First-principles data

formula & symmetry & theory & volume [Å³/atom] & expt. \\
\hline
LiCoInF$_6$ & P4$_2$nm, tetragonal & r2SCAN+U & 12.0 & - \\
Rb$_5$Pu$_3$O$_{12}$ & P$\bar{6}$2m, hexagonal & r2SCAN & 18.8 & - \\
ZrIrB$_4$ & Pbam, orthorhombic & r2SCAN & 9.7 & - \\
Li6ZnGe2 & C2/m & r2SCAN & 16.6 & - \\
Pd$_3$Ag$_4$ & Immm, orthorhombic & r2SCAN & 16.1 & - \\
Sc$_4$PS$_3$ & I4/mmm, tetragonal & r2SCAN & 18.0 & - \\
Ra$_2$AmWO$_6$ & Fm$\bar{3}$m, cubic & r2SCAN+U & 16.1 & - \\
NbV$_2$W$_3$ & C2/m, monoclinic & r2SCAN & 15.3 & - \\
C4HClN2S2 & P21/c & r2SCAN+rVV10 & 15.9 & volume = 16.40 Å³/atom (100 K, diffraction) \\
C$_7$H$_{16}$N$_2$O$_4$ & P2$_1$, monoclinic & r2SCAN+rVV10 & 7.8 & - \\
La$_4$Pd$_3$Te$_8$ & P$\bar{4}$m2, tetragonal & r2SCAN+rVV10 & 27.1 & - \\
Zn$_2$(OH)$_3$Cl & Pnma, orthorhombic & r2SCAN & 11.0 & - \\
VSb$_2$ & I4/mcm, tetragonal & r2SCAN & 21.4 & volume = 20.18 Å³/atom (293 K, diffraction) \\
Ba$_4$Ag & Pm$\bar{3}$m, cubic & r2SCAN & 59.2 & - \\
Pt$_{12}$GaSn$_3$ & P4/mmm, tetragonal & r2SCAN & 16.0 & - \\
In$_2$WO$_6$ & Pnnm, orthorhombic & r2SCAN & 13.3 & - \\